| crystal | symmetry | functional | result | observed |
|---|---|---|---|---|
| MgIr<sub>3</sub>B<sub>4</sub> (magnesium iridium boride) | P6<sub>3</sub>/m | r2SCAN+rVV10 | formation energy -0.33 eV/atom | - |
| KSr<sub>2</sub>Rh intermetallic | P-3m1 | r2SCAN | magnetic moment 0.00 Bohr magnetons per atom | - |
| Ag<sub>2</sub>Se<sub>4</sub>SiTl<sub>2</sub> | Ibam | r2SCAN | magnetic moment 0.00 Bohr magnetons per atom | - |
| CsAlTe2 | I-4m2 | HSE06 | computed E<sub>gap</sub> 1.99 eV | - |
| Rb<sub>2</sub>Hg<sub>2</sub>PdCl<sub>8</sub> (rubidium mercury palladium chloride) | C2/m | r2SCAN+rVV10 | volume 26.9 A^3/atom | volume = 27.85 Å³/atom (diffraction) |
| Ca3Ni2Se2 | R-3m | r2SCAN | magnetic moment 0.00 Bohr magnetons per atom | - |
| PaMnB<sub>2</sub> (protactinium manganese boride) | Pnma | r2SCAN | formation energy -0.43 eV/atom | - |
| B<sub>2</sub>C<sub>4</sub>K | Amm2 | r2SCAN | computed E<sub>gap</sub> 0.00 eV | - |
| Mg2PtSi | P63/mmc | r2SCAN | volume 17.3 A^3/atom | volume = 16.73 Å³/atom (diffraction) |
| Li2IrPt | R-3m | r2SCAN+rVV10 | theoretical density 12.56 g/cm^3; energy above the convex hull of competing phases 18 meV/atom; E<sub>coh</sub> 4.63 eV/atom; density of states at the Fermi level 0.47 per eV per atom | - |
| SrAu<sub>3</sub>Ge (strontium gold germanide) | P4/nmm | r2SCAN | width of the photon-energy range with indefinite permittivity 0.00 eV; CIE 1976 a,b chroma 7; L* 82; a* -2; CIELAB b* 7; lowest of the three principal plasma energies 4.91 eV | - |
| Na4BaTe2 | R3m | r2SCAN+rVV10 | theoretical density 3.12 g/cm^3; energy above the convex hull of competing phases 65 meV/atom; E<sub>coh</sub> 2.69 eV/atom; density of states at the Fermi level 0.15 per eV per atom | - |
| ordered Sn<sub>0.5</sub>Ge<sub>0.5</sub>Te | Cm | r2SCAN+rVV10 | theoretical density 6.27 g/cm^3; energy above the convex hull of competing phases 23 meV/atom; E<sub>coh</sub> 3.29 eV/atom | - |
| Sc<sub>2</sub>O<sub>3</sub> (scandium oxide) | R-3c | G0W0@r2SCAN | lowest direct QP gap from one-shot GW starting from r2SCAN 6.98 eV; G₀W₀/r²SCAN gap difference E<sub>g</sub>(direct) − E<sub>g</sub>(fundamental) 0.15 eV | Sc2O3 (Ia-3): band gap = 5.7 eV |
| hexagonal Mo$_3$RbS$_3$ | P6$_3$/m | r2SCAN | volume 22.6 A^3/atom | - |
| Mg2GaNbO6 | R3 | r2SCAN | volume 10.4 A^3/atom | - |